DFT results

Task: estimate the PET-OMat-S (machine-learned potential) result for HfTa2Nb2N5 (R-3m).
Answer: cell volume per atom 11 Å3/atom

Q: What does Stillinger-Weber (force field) give for Cd2SeTe (P3m1)?
A: The cell volume per atom is 31 Å3/atom.

In experiments on AgBr (Fm-3m), the band gap is 2.6 eV (NaCl structure, 298 K).
Q: What does HSE06 give for B1 silver bromide (initialized in the P21/m phase)?
A: The theoretical E_g is 2.0 eV.

Task: estimate the HSE06@PBE result for Ga5AlP6 (Cm) (shear strain of +0.75% between the [001] and [010] directions).
Answer: theoretical E_g (direct) 2.401 eV

Q: What does rSCAN give for AuLi3 (P4/mmm) (remark: doubtful)?
A: The density of states N(E) averaged over approximately E_F ± 0.2 eV is 0.312 states/eV per atom and the average Fermi velocity is 8.956 10⁵ m/s.

Q: What does PBEsol give for Sn3GeO8 (P2)?
A: The smallest first-neighbour distance of oxygen is 1.886 angstrom and the largest O–ligand distance in the first coordination shell is 2.158 angstrom.

Experimentally, Mn2AlB2 (Cmmm) has an ordered moment of 0.71 μB (for Mn, 1.6 K, neutron powder diffraction).
Q: What does PBEsol give for manganese aluminum boride MAB phase?
A: The density of states N(E) averaged over approximately E_F ± 0.2 eV is 0.553 states/eV per atom, the spin polarization near E_F is 28.26 % and the highest spin moment of any atom is 0.394 μ_B.

Q: What does GW (G0W0@PBE) give for Mg4S3Te (P3m1)?
A: The theoretical E_g (direct) is 2.769 eV.